Calculated properties

Q: What does LDA give for a sheet of MoSeTe [Pmn21] (1 layer) (remark: doubtful: it includes the strain energy of another functional's geometry)?
A: The formation energy is -0.31 eV/atom.

Task: estimate the PBE result for a (001) slab of C54 titanium digermanide (11.0 Å slab).
Answer: mean distance to the nearest neighbour 2.640 Å, distance between the film's outermost nuclei 9.092 Å and shortest distance between two atoms 2.581 Å

Task: estimate the PBE+D3(BJ) result for a two-dimensional crystal of monoclinic WMoS$_2$Te$_2$ [Cm] (2-layer-thick film) (remark: doubtful).
Answer: ionization energy 3.29 eV

Q: What does PBE give for a (11$\bar{2}$0) slab of trigonal InGaNAs [P3m1] (5.6 Å slab)?
A: The electron affinity is 4.56 eV.

Task: estimate the HSE06@PBE result for monoclinic ordered SnSe$_{1.25}$S$_{0.75}$ [Cm].
Answer: calculated smallest direct gap 1.599 eV

Task: estimate the PBE+D3(BJ) result for AlSb [F-43m].
Answer: shear modulus (Hill average) 30.25 GPa, Young's modulus (Hill average) 76.90 GPa, elastic constant C11 83.46 GPa, elastic constant C12 42.23 GPa, elastic constant C44 39.12 GPa and Poisson's ratio (Hill average) 0.271
Experiment gives it a shear modulus of 33 GPa (polycrystal, 298 K), a Young's modulus of 83 GPa (polycrystal, 298 K), a C11 of 89.39 GPa (sphalerite, 300 K, ultrasonic wave propagation), a C12 of 44.27 GPa (single crystal, 300 K), a C44 of 41.55 GPa (sphalerite, 300 K, ultrasonic wave propagation) and a Poisson's ratio of 0.33 (zincblende).

Task: estimate the PBEsol result for a (001) slab of monoclinic KSbSe$_2$ [P2/c] (18.8 Å slab).
Answer: ionization energy 4.97 eV

Q: What does GLLB-SC give for orthorhombic Cd$_3$WN$_4$ [Pmn2$_1$] (remark: doubtful)?
A: The hole mass (harmonic mean over directions) is 1.353 m_e.

Q: What does PBE give for orthorhombic Li$_2$SrPbN$_2$ [Fmmm] (remark: doubtful: the cell and its end members may not have kept one structure)?
A: The energy of mixing from LiSrN and LiPbN in the P42/mmc structure is -19.82 meV/atom.

Task: estimate the PBEsol result for the (110) surface of chalcopyrite CuGaS2 [I-42d] (7.5 Å film).
Answer: surface energy 0.53 J/m2

Task: estimate the PBEsol+D3(BJ) result for As$_{\mathrm{S}}$ in tetragonal SrCu$_2$S$_2$ [I4/mmm] (1-in-10 replacement) (remark: doubtful: it includes the strain energy of another functional's geometry).
Answer: substitution energy 2.01 eV

Task: estimate the LDA result for Hg$_{\mathrm{Al}}$ (site 2 of 3) in hexagonal TaAl$_5$ [P6$_3$22] (10% Hg doping).
Answer: density of states within about 0.4 eV of the Fermi level 0.511 states/eV per atom

Q: What does PBE give for Pt$_{\mathrm{Li}}$ in rhombohedral Li$_2$PNO$_6$ [R32] (25% Pt doping) (remark: doubtful)?
A: The mean distance from the doped site to its 6 nearest neighbours is 2.362 Å.

Task: estimate the PBE result for a (100) slab of PbFCl-type SrFBr (8.3 Å slab).
Answer: electron affinity 1.88 eV

Q: What does r2SCAN+D3(BJ) give for a two-dimensional crystal of HfTaS2Te2 [P2/m] (number of layers: 3)?
A: The mean distance to the nearest neighbour is 2.593 Å, the height between the outermost atoms is 16.84 Å and the mean spacing of the layers is 6.525 Å.

Q: What does LDA give for ScCoSi [Pnma]?
A: The volume is 13.8 Å³/atom.

Q: What does vdW-DF-C09 give for a (100) slab of orthorhombic PtNi$_2$ [Immm] (4.0 Å slab)?
A: The density of states within about 0.2 eV of the Fermi level is 1.930 states/eV per atom, the spin polarisation near the Fermi level is -75.02 % and the largest spin moment on one atom is 0.865 μB.

Task: estimate the PBE result for a (100) slab of tetragonal Cd$_2$ZnSe$_3$ [I$\bar{4}$m2] (6.4 Å slab).
Answer: surface energy 0.31 J/m2

Q: What does PBE give for orthorhombic W$_2$MoSi$_6$ [Immm]?
A: The volume is 13.6 Å³/atom.

Q: What does PBE give for B2 MgY [Pm-3m]?
A: The volume is 27.4 Å³/atom.
Experiment gives it a volume of 27.37 Å³/atom (diffraction).

Q: What does PBEsol give for Ni$_{\mathrm{Pd}}$ in rhombohedral iron palladium (FePd) [R$\bar{3}$m] (6.25% Ni doping)?
A: The lattice constant a is 2.666 Å, the lattice constant c is 12.87 Å, the mean distance from the doped site to its 12 nearest neighbours is 2.615 Å and the change in volume per atom is -0.960 %.

Task: estimate the PBE result for the (111) surface of PbF2 [Fm-3m] (3.5 Å film).
Answer: ionization energy 6.84 eV

Task: estimate the PET-MAD-S 1.6 (machine-learned potential) result for rhombohedral ordered In$_{0.8}$Al$_{0.2}$As [R3m].
Answer: formation energy -0.41 eV/atom

Q: What does PBEsol give for tetragonal Zr$_2$CuSe$_4$ [I4$_1$/amd]?
A: The density of states within about 0.4 eV of the Fermi level is 0.381 states/eV per atom.

Task: estimate the PBEsol result for the (11-20) surface of ScAuSi [P-6m2] (4.2 Å film).
Answer: density of states within about 0.2 eV of the Fermi level 0.853 states/eV per atom

Task: estimate the SevenNet-l3i5+D3(BJ) (machine-learned potential) result for V$_{\mathrm{Te}}^{×}$ in wurtzite cadmium telluride (36-atom supercell, Te-rich conditions).
Answer: formation energy 2.43 eV

Q: What does PBE give for a thin film exposing the (0001) face of tantalum digermanide (TaGe$_2$) (thickness ~9 Å, As replacing the outermost Ge atoms)?
A: The density of states within about 0.2 eV of the Fermi level is 0.421 states/eV per atom.

Q: What does RPBE give for a (11$\bar{2}$0) slab of rhombohedral CdHgSeTe [R3m] (6.7 Å slab)?
A: The ionization energy is 5.14 eV.

Task: estimate the r2SCAN result for orthorhombic HfIr$_3$Co$_3$As$_4$ [Amm2].
Answer: density of states within about 0.4 eV of the Fermi level 0.577 states/eV per atom

Q: What does r2SCAN give for rhombohedral Bi$_2$MnAlO$_6$ [R3] (remark: doubtful: it includes the strain energy of another functional's geometry)?
A: The formation energy is -1.98 eV/atom.

Q: What does r2SCAN give for a (110) slab of tetragonal aluminum tantalate (AlTaO$_4$) [I4$_1$md] (9.2 Å slab)?
A: The surface energy is 1.32 J/m2.

Q: What does PBEsol give for a (11$\bar{2}$0) slab of rhombohedral B$_2$NP [R3m] (5.8 Å slab)?
A: The electron affinity is 4.25 eV.